We ran LDA on RbCuZnSe2 [Cmme] and found that its volume is 24.0 Å³ per atom.
When Zn2CdMg2Se5 [R3m] is calculated with r²SCAN (remark: without LO-TO splitting), the highest zone-center phonon frequency is 329 cm⁻¹.
We ran MACE-MPA-0+D3(BJ) (machine-learned potential) on TaBiCaBaO6 [R3] and found that its volume is 15.2 Å³ per atom.
We ran OFR2 on B2 GaCo and found that its volume is 11.3 Å³ per atom. In the lab, GaCo (Pm-3m) shows a volume of 11.98 Å³/atom (diffraction).
We ran r²SCAN+D3(BJ) on ZnAg2Ca3 [P2/m] and found that its density of states within about 0.4 eV of the Fermi level is 0.663 states/eV per atom.
We ran GW (G0W0@HSE06) on InTlK2O4 [P2/m] and found that its computed band gap is 3.05 eV.
We ran HSE12s on PbSnSr2Si [Pm] (+2.4% biaxial strain in the (010) plane) and found that its volume is 32.8 Å³ per atom.
We ran GW (G0W0@r²SCAN) on Cl [P21/c] and found that its computed smallest direct gap is 5.052 eV.
We ran r²SCAN on MoWRh4Cu2 [Cmmm] and found that its density of states within about 0.4 eV of the Fermi level is 0.507 states/eV per atom, its highest zone-centre vibration of the computed cell is 254.0 cm⁻¹ and its energy of mixing from WRh2Cu and MoRh2Cu in the I4/mmm structure is -0.190 meV/atom.
We ran PET-OMAD-S (machine-learned potential) on Al2GaZnMg [I4mm] and found that its volume is 18.0 Å³ per atom.
We ran r²SCAN on SrCaF4 [I41/amd] and found that its static dielectric constant is 7.2.
We ran SevenNet-0 (machine-learned potential) on Hg2Cd3SeTe4 [R3m] (remark: without LO-TO splitting) and found that its highest zone-center phonon frequency is 146 cm⁻¹.
We ran r²SCAN0 on SnAu2BaSe4 [I222] and found that its computed band gap is 2.30 eV.
We ran SOGGA11 on MoSrSe4 [I41/a] (remark: doubtful: it includes the strain energy of another functional's geometry) and found that its formation energy is -0.54 eV per atom.
When ZnPt2Ag [I-4m2] is calculated with GGA-PBEsol, the bulk modulus is 194 GPa.
When WMoSi4 [Cmmm] is calculated with HSE, the computed band gap is 0.00 eV.